{"formula": "PtPdGeSi", "sg": "Pmn21", "case": "(100) surface, 3.6 Å film", "xc": "PW91", "remark": "doubtful: it includes the strain energy of another functional's geometry", "surface energy γ [J m⁻²]": 0.87}
{"formula": "K2ReICl5", "sg": "I4mm", "xc": "RPBE", "remark": "doubtful", "CBM effective mass [mₑ]": 1.63}
{"formula": "α-tungsten monoboride", "sg": "I41/amd", "xc": "SevenNet-0 (machine-learned potential)", "average volume per atom [A^3/atom]": 10.6, "observed": "volume 10.27 Å³/atom (diffraction)"}
{"formula": "Fe3PtPd2", "sg": "P4/mmm", "case": "(110) surface, 3.8 Å film", "xc": "PBE", "DOS near EF (about ±0.2 eV) [states/eV per atom]": 1.042, "electron spin polarization in an energy window around EF [%]": -70.68, "largest local spin magnetic moment μ_spin [μ_B]": 3.100}